Calculated properties

AgSc2AsSe2 (space group I-4m2) by HSE06 -> calculated bandgap energy 1.93 eV
super-Cmcm InSb, +1.2% axial strain in the [100] direction by HSE06 -> calculated bandgap energy 0.00 eV [expt.: unstrained InSb (zincblende, F-43m): band gap = 0.17 eV (300 K)]
ordered SrSn<sub>2</sub>Sb<sub>1.5</sub>As<sub>0.5</sub> (space group Cm) by PBEsol (remark: doubtful: the gap is so narrow that the bands may be crossed or inverted) -> calculated bandgap energy 0.08 eV
L12 Fe<sub>3</sub>Ge, under biaxial strain of -1.6% in the (001) plane by r2SCAN -> calculated bandgap energy 0.00 eV
Sc2CuIn (space group P4/mmm) by PBEsol -> calculated bandgap energy 0.00 eV
β-As<sub>2</sub>Te<sub>3</sub> (space group R-3m), under biaxial strain of +1.6% in the (0001) plane by LDA -> calculated bandgap energy 0.00 eV [expt.: unstrained As2Te3 (monoclinic, C2/m): band gap = 1.0 eV (0 K)]
KNa2Au3C6 (space group C2/m) by PBEsol -> calculated bandgap energy 1.33 eV
Re<sub>2</sub>NiO<sub>8</sub> (space group P-3m1), under biaxial strain of +1% in the (0001) plane by RS-DDH -> calculated bandgap energy 5.71 eV
Ga<sub>2</sub>Zn<sub>2</sub>O<sub>5</sub> (space group R3m) by PBEsol -> calculated bandgap energy 1.12 eV
MgNiO2 (space group Pmmm) by HSE06 -> calculated bandgap energy 4.74 eV
ordered Ge<sub>0.125</sub>Si<sub>0.875</sub> (space group Pmm2) by HSE06 -> calculated bandgap energy 1.12 eV
ZnSrO<sub>2</sub> (space group Pnma), external pressure of 8 GPa by HSE06 -> calculated bandgap energy 4.07 eV [expt.: ZnSrO2 (Pnma): band gap = 3.95 eV (nanostructure, optical absorption edge)]